Simulation summary

1. Cu$_2$InAlO$_4$ (space group #10), +1% (100) biaxial strain: DFT-PBEsol calculated band gap 1.0 eV
2. ZrTi2N3 (space group I4/mmm), -0.75% uniaxial strain along [110]: DFT-r2SCAN atomic volume 10 Å^3/atom
3. Ga$_4$As$_3$F$_3$ (space group #8): HSE06@PBE calculated band gap 1.6 eV
4. Fe7Co2 (space group P-3m1), +1.5% biaxial strain in the (0001) plane: DFT-HSE06 magnetic moment per atom 2.6 μB/atom
5. CrMn$_3$P$_4$ (space group #6): PET-OMat-S (machine-learned potential) atomic volume 12 Å^3/atom
6. CoO (space group #216), tetrahedral magnetic structure: DFT-r2SCAN magnetic moment per atom 0.0 μB/atom
7. pseudobrookite-type MgTi$_2$O$_5$, -1.6% (010) biaxial strain: DFT-r2SCAN cell length a 3.679 Å, unit cell dimension b 9.863 Å, lattice parameter c 9.843 Å, D$_{calc}$ 3.720 g cm⁻³, mean nearest-neighbour (NN) spacing 1.886 Å, d$_{min}$(O–first shell) 1.817 Å [experimental value: MgTi2O5 (Cmcm): a = 3.739, b = 9.719, c = 10.016 Å (powder XRD, on the paper's own axes); unstrained MgTi2O5 (Cmcm): density 3.66 g/cm³]
8. Pt7Pd (space group Fm-3m), +0.75% biaxial strain in the (001) plane: DFT-PBEsol atomic volume 15 Å^3/atom
9. Ni$_5$Co$_2$Sn (space group #139): DFT-r2SCAN magnetic moment per atom 0.8 μB/atom
10. Ta$_3$NbFe$_4$Co$_4$Ga$_4$ (space group #215), -3% (111) biaxial strain: DFT-PBEsol magnetic moment per atom 0.3 μB/atom
11. Sc$_2$Cu$_2$In (space group #127): DFT-r2SCAN formation enthalpy -0.4 eV/atom
12. Ga7P2N2Sb3 (space group R3m): PET-OMat-S (machine-learned potential) elastic stiffness coefficient c$_{11}$ 54.55 GPa, elastic stiffness coefficient c$_{12}$ 65.01 GPa, elastic stiffness coefficient c$_{13}$ 45.23 GPa, elastic stiffness coefficient c$_{33}$ 124.7 GPa, elastic stiffness coefficient c$_{44}$ 22.60 GPa